Computed values

Al6PAs5 (C222), Ga substituting for Al (next to 3 As and 1 P), 1 in 12 / DD-RSH-CAM / calculated largest energy gap near the Fermi level 2.176 eV / calculated occupied-unoccupied gap 2.176 eV
GaAl3Sb4 (P3m1, No. 156) / hybrid DFT (HSE06) / calculated largest energy gap near the Fermi level 1.140 eV / calculated occupied-unoccupied gap 1.140 eV
Li2In2STe3 (C2, No. 5), neutral vacant tellurium site (site 2 of 2), periodic cell with 32 atoms / GW (G0W0 from r2SCAN) / calculated largest energy gap near the Fermi level 2.137 eV / calculated occupied-unoccupied gap 2.137 eV
rock-salt magnesium oxide, hafnium at the magnesium position, sublattice concentration 1/27 / hybrid DFT (HSE06) / calculated largest energy gap near the Fermi level 5.909 eV / calculated occupied-unoccupied gap 0.000 eV / total spin magnetic moment of the cell 2 μB / largest atomic spin magnetic moment 1.196 μB [observed: undoped MgO (Fm-3m): band gap = 7.8 eV (direct)]
ZrPt2S2Se4 (Cm, No. 8), antimony at the sulfur position (next to 1 Pt and 2 Zr), 8.33% Sb-doped / r2SCAN0 (remark: doubtful: the k-mesh, or the interpolation on it, may be too coarse) / calculated largest energy gap near the Fermi level 1.293 eV / calculated occupied-unoccupied gap 1.293 eV
BaSrO2 (P-6m2, No. 187), phosphorus at the oxygen position, sublattice concentration 1/18 / HSE06@PBE / calculated largest energy gap near the Fermi level 1.538 eV / calculated occupied-unoccupied gap 1.534 eV / total spin magnetic moment of the cell 1 μB / largest atomic spin magnetic moment 0.229 μB
scheelite-type zirconium germanate / PBE0 / calculated largest energy gap near the Fermi level 6.535 eV / calculated occupied-unoccupied gap 6.535 eV
InBiTe (Pnma, No. 62) / hybrid DFT (HSE06) / calculated largest energy gap near the Fermi level 1.007 eV / calculated occupied-unoccupied gap 1.007 eV
double perovskite La2MnNiO6 (P2_1/c, No. 14), neutral vacant oxygen site (site 1 of 3), periodic cell with 40 atoms / hybrid DFT (HSE06) / calculated largest energy gap near the Fermi level 1.377 eV / calculated occupied-unoccupied gap 1.377 eV / total spin magnetic moment of the cell 20 μB / largest atomic spin magnetic moment 3.336 μB [observed: undoped La2MnNiO6 (P21/c): band gap = 1.4 eV]
Cu2As2ClF9 (P1, No. 1), intermediate defect pair / HSE06+D3(BJ) (remark: not the ground state; doubtful) / calculated largest energy gap near the Fermi level 3.473 eV
MgZn2O3 (I-4m2, No. 119), neutral interstitial hydrogen, periodic cell with 30 atoms / r2SCAN+D3(BJ) / calculated largest energy gap near the Fermi level 1.826 eV / calculated occupied-unoccupied gap 0.000 eV [observed: MgZn2O3 (alloy, P63mc): band gap = 3.99 eV (film, optical transmission)]
K3Ag3Os3I2Cl16 (P1), middle pair / DFT-PBEsol / calculated largest energy gap near the Fermi level 1.549 eV / calculated occupied-unoccupied gap 0.043 eV
Ga2AlAsSb2 (P2, No. 3), phosphorus at the antimony position (site 3 of 3), sublattice concentration 1/8 / hybrid DFT (HSE06) / calculated largest energy gap near the Fermi level 1.114 eV / calculated occupied-unoccupied gap 1.114 eV
rhombohedral cadmium metastannate / DFT (LDA) / calculated largest energy gap near the Fermi level 1.105 eV / calculated occupied-unoccupied gap 1.105 eV [observed: band gap = 3.07 eV (ilmenite)]
MgZn3Si2O8 (Imm2, No. 44) / DD-r2SCANH / calculated largest energy gap near the Fermi level 5.833 eV / calculated occupied-unoccupied gap 5.833 eV
magnesium tetraboride (Pnma, No. 62), strontium at the magnesium position, sublattice concentration 1/8 / HSE12s / calculated largest energy gap near the Fermi level 0.542 eV / calculated occupied-unoccupied gap 0.542 eV